Simulation summary

| crystal | space group | case | expt. | theory | remark | result |
|---|---|---|---|---|---|---|
| LiPd2Sn | Fm-3m | - | - | r2SCAN, from the optical spectrum | - | plasma energy of the free electrons 7.63 eV |
| LaZn5 | P6/mmm | - | - | DFT (r2SCAN) | - | phonon-limited resistivity at 300 K along the best direction 22.21 μΩ cm; ratio of the highest to the lowest resistivity by direction 1.75; phonon-limited resistivity at 77 K by Ziman's formula in r2SCAN 6.13 μΩ cm; rise of the phonon-limited resistivity with temperature at 300 K in r2SCAN 0.347 % per K; Drude lifetime of the electrons at 300 K in r2SCAN 8.5 fs; plasma energy in r2SCAN 4.32 eV |
| LaFe12B6 | R-3m | - | - | DFT (r2SCAN) | - | formation energy -0.2 eV per atom |
| LiHg3 | Pm-3m | - | LiHg3 (P63/mmc): formation enthalpy -110 kJ/mol (give or take 0.022, at 291 K) | DFT (r2SCAN) | - | formation energy -0.2 eV per atom |
| CsSnCl3 | Cmcm | - | - | r2SCAN+rVV10 | - | net magnetic moment 0.0 μB per atom |
| LiTmCuF6 | P312 | - | - | DFT (r2SCAN) | - | volume 12 Å³ per atom |
| KLiCdSe2 | P3m1 | - | - | hybrid DFT (HSE06) | - | calculated least direct gap 2.09 eV |
| Sb8O11 | Imm2 | - | - | DFT (r2SCAN) | - | formation energy -1.3 eV per atom |
| NOF3 | P-3m1 | - | - | r2SCAN+D4 | - | volume 14 Å³ per atom |
| LaLuSc2O6 | Pmc21 | - | - | DFT (r2SCAN) | - | volume 13 Å³ per atom |
| KH4ClF4 | C2 | - | - | r2SCAN+rVV10 | - | formation energy -1.8 eV per atom |
| Tc4MnFeGe2 | P4/mmm | - | - | DFT (r2SCAN) | - | volume 13 Å³ per atom |
| Pb3Nb4O13 | R3m | - | - | DFT (r2SCAN) | - | net magnetic moment 0.0 μB per atom |
| AuGaO3 | Pmma | - | - | r2SCAN+rVV10 | without LO-TO splitting | highest zone-center phonon frequency 822 cm⁻¹ |
| Zn5Se4I2 | P-4m2 | - | - | optB86b-vdW | - | volume 26 Å³ per atom |
| Sb2TeI2O15 | R3c | element: Sb | - | r2SCAN+rVV10, harmonic | - | lowest optical phonon at Γ (negative if imaginary) by r2SCAN 77 cm⁻¹; highest phonon at Γ without the LO shift by r2SCAN 893 cm⁻¹; lowest phonon among the waves that double the cell (negative if imaginary) by r2SCAN 39 cm⁻¹; most imaginary phonon (negative, or 0 if there is none) by r2SCAN 0 cm⁻¹; top of the phonon spectrum by r2SCAN 893 cm⁻¹; mean phonon frequency by r2SCAN 418 cm⁻¹ |